Formula, Space group, System, Functional, Volume per atom [Å³/atom], observed
trigonal titanium(IV) sulfide, "P-3m1, No. 164", -, PBE+D3(BJ), 18.0, volume = 19.14 Å³/atom (diffraction)
rhombohedral Al2PSb, "R3m, No. 160", "(10-10) biaxial strain, ε = -1.5%", PBEsol, 24.1, -
tetragonal Cu4RbTe3, "P4/mmm, No. 123", "(001) biaxial strain, ε = +4.5%", PET-MAD-S 1.6 (machine-learned potential), 24.5, -
trigonal Mo2S3Se3Ti, "P3m1, No. 156", -, optB88-vdW, 20.2, -